Calculated properties

According to DFT-r2SCAN, Cs2O (Pnma) has an energy of formation of -1.07 eV/atom. As measured, Cs2O (R-3m) has a formation enthalpy of -345.9 kJ/mol (298 K, thermochemical tables).
At the DFT (LDA) level, MoNTa (P4/nmm, #129) (-2.25% biaxial strain in the (110) plane, other dimensions held) shows a density of states within about 0.2 eV of the Fermi level of 0.250 states/eV per atom.
At the PBE+D3(BJ) level, ReSe₄Sn (P-6m2, #187) shows a volume of 22.3 Å³/atom.
At the DFT-PBE level, BeO₂Zn (P3m1, #156) (+1.5% biaxial strain in the (0001) plane) shows an energy relative to the unstrained cell of 3.140 meV/atom and a mean in-plane stress, positive in tension of 3.662 GPa.